{"compound": "monoclinic hafnium(IV) oxide", "system": "-0.5% biaxial strain in the (100) plane", "method": "GW (G0W0@PBE)", "calculated smallest direct gap [eV]": 5.579, "measured": "unstrained HfO2 (monoclinic, P21/c): smallest direct gap 5.61 eV (powder, 300 K, diffuse reflectance)"}
{"compound": "SnHfS₄", "space_group": "P3m1, #156", "system": "+2.25% shear strain between [1-100] and [11-20]", "method": "HSE06@PBE", "calculated smallest direct gap [eV]": 2.648}
{"compound": "Pb₅SSeTe₃", "space_group": "I4mm, #107", "method": "BLYP", "ΔEf [eV per atom]": -0.51}
{"compound": "ordered In₀.₆₂₅Al₀.₃₇₅N", "space_group": "Cmm2, #35", "method": "PET-MAD-S 1.6 (machine-learned potential)", "average volume per atom [Å3/atom]": 13.4}
{"compound": "CrGdGe₃", "space_group": "P6₃/mmc, #194", "method": "PBE+U", "largest local spin magnetic moment μ_spin [μB]": 6.940}
{"compound": "ordered MoSe₁.₇₅Te₀.₂₅", "space_group": "Pm, #6", "system": "+3% biaxial strain in the (001) plane", "method": "PBE+D3(BJ)", "conduction-band effective mass [mₑ]": 0.70}
{"compound": "ordered Ge₀.₅Si₀.₅O₂", "space_group": "P2/m, #10", "method": "PBEsol", "average volume per atom [Å3/atom]": 8.6}
{"compound": "VHf₂TiO₈", "space_group": "P2, #3", "system": "on the lattice of TiHf2NbO8", "method": "PBEsol", "largest local spin magnetic moment μ_spin [μB]": 0.953}
{"compound": "Sn₂AlGaMn₂", "space_group": "P4mm, #99", "system": "spins alternating (100) planes", "method": "PBE", "total magnetic moment per atom [μB/atom]": 0.00}
{"compound": "ZnMgSSe", "space_group": "P3m1, #156", "system": "+2.4% biaxial strain in the (0001) plane, other dimensions held", "method": "HSE06@PBE", "calculated smallest direct gap [eV]": 2.842}
{"compound": "nickel monoselenide (NiSe)", "space_group": "P6₃mc, #186", "method": "PBE", "remark": "without LO-TO splitting", "highest phonon wavenumber at q = 0 (without LO–TO splitting) [cm-1]": 260}
{"compound": "B₃Al₂Sb₅", "space_group": "Imm2, #44", "method": "PBEsol", "average volume per atom [Å3/atom]": 21.9}
{"compound": "CuSeS", "space_group": "Pca2₁, #29", "system": "+1% biaxial strain in the (001) plane", "method": "WC", "average volume per atom [Å3/atom]": 17.3}
{"compound": "Al₂Ga₃As₂Sb₃", "space_group": "Imm2, #44", "method": "WC", "directionally averaged hole effective mass (harmonic mean) [mₑ]": 0.078}
{"compound": "SnPbBa₂O₆", "space_group": "P4/mmm, #123", "system": "+0.5% biaxial strain in the (001) plane", "method": "r2SCAN", "strain perpendicular to the (001) plane [%]": -0.280}
{"compound": "HfSi₃O₈", "space_group": "C2, #5", "system": "-1.6% uniaxial strain along [001]", "method": "PBE", "remark": "doubtful", "directionally averaged hole effective mass (harmonic mean) [mₑ]": 2.362}
{"compound": "MnNaAsO₄", "space_group": "Pnma, #62", "system": "+2.4% shear strain between [010] and [100]", "method": "PBE", "remark": "not the ground state", "average nearest-neighbour interatomic distance [angstrom]": 1.865, "shortest As nearest-neighbour distance [angstrom]": 1.703, "longest As bond length in the first coordination shell [angstrom]": 1.737}
{"compound": "cadmium iron oxide (CdFe₂O₄)", "space_group": "I4₁/amd, #141", "system": "+2% biaxial strain in the (001) plane", "method": "r2SCAN", "calculated smallest direct gap [eV]": 1.005, "measured": "CdFe2O4 (alloy, Fd-3m): smallest direct gap 2.1 eV (film, 130 nm, optical absorption)"}
{"compound": "WMoSe2Te2", "space_group": "P3m1", "system": "+1.5% uniaxial strain along [11-20], other dimensions held", "method": "r2SCAN", "calculated band gap [eV]": 0.63}
{"compound": "Au₂Li", "space_group": "P3̄m1, #164", "system": "+2.4% biaxial strain in the (0001) plane", "method": "SevenNet-l3i5 (machine-learned potential)", "remark": "without LO-TO splitting", "highest phonon wavenumber at q = 0 (without LO–TO splitting) [cm-1]": 404}
{"compound": "Al₂ScLaO₆", "space_group": "I4̄2m, #121", "method": "SevenNet-0 (machine-learned potential)", "ΔEf [eV per atom]": -3.23}
{"compound": "Nb₃Ta₂C₂N₃", "space_group": "Amm2, #38", "system": "+2% biaxial strain in the (001) plane, other dimensions held", "method": "RPBE", "average DOS within approximately ±0.2 eV of the Fermi level [states/eV per atom]": 0.525}
{"compound": "Al₄AgCoRu₂", "space_group": "R3̄m, #166", "method": "PBE", "lattice constant a [angstrom]": 4.249, "unit-cell parameter c [angstrom]": 20.90, "mass density [g/cm^3]": 7.269, "average nearest-neighbour interatomic distance [angstrom]": 2.511}
{"compound": "VInC₂", "space_group": "R3m, #160", "method": "PET-OMat-S (machine-learned potential)", "elastic stiffness c44 [GPa]": 28.56, "νH": 0.360, "polycrystalline longitudinal elastic wave velocity vl [km/s]": 5.795, "transverse sound velocity vt of the polycrystalline aggregate [km/s]": 2.707, "θD^el [K]": 375.4}
{"compound": "ZrHfCs₄I₁₂", "space_group": "R3̄m, #166", "method": "PBEsol", "calculated smallest direct gap [eV]": 1.748}
{"compound": "InAl2Sb3", "space_group": "P3m1", "system": "at 4.5 GPa", "method": "PBEsol", "volume change [%]": -7.322}
{"compound": "CsCl-type MgPd", "space_group": "Pm-3m", "method": "PBEsol", "average DOS within approximately ±0.2 eV of the Fermi level [states/eV per atom]": 0.451, "Fermi-surface average of vF [10⁵ m/s]": 7.835, "melting temperature [K]": 1632}
{"compound": "AuSbS₂", "space_group": "P4mm, #99", "system": "+1.2% uniaxial strain along [110]", "method": "PBE+D3(BJ)", "frequency of the lowest Γ-point optical mode (negative values denote imaginary frequencies) [cm-1]": 57.77}
{"compound": "C14 Laves phase Mg₂Ba", "method": "PBE+D3(BJ)", "remark": "doubtful: the cell isn't fully relaxed", "average volume per atom [Å3/atom]": 32.7, "measured": "volume 34.16 Å³/atom (diffraction)"}
{"compound": "CrLiPO₄", "space_group": "I4̄, #82", "method": "PBEsol", "ΔEf [eV per atom]": -2.06}
{"compound": "NbTa₂HfO₈", "space_group": "Imm2, #44", "system": "-3% uniaxial strain along [010], other dimensions held", "method": "r2SCAN", "average nearest-neighbour interatomic distance [angstrom]": 1.986, "shortest Ta nearest-neighbour distance [angstrom]": 1.915, "longest Ta bond length in the first coordination shell [angstrom]": 2.087}
{"compound": "silver sulfoiodide (Ag₃SI)", "space_group": "R32, #155", "method": "vdW-DF2", "ΔEf [eV per atom]": -0.34}